DFT results

1. YPd2Sn (space group Fm-3m), at 2.5 GPa: DFT-PBEsol electrical resistivity at 300 K 87.1 micro-ohm cm; vs lab value: YPd2Sn (Fm-3m) at ambient pressure: resistivity 70.45 μΩ cm (polycrystal, 300 K, ac van der Pauw four-probe)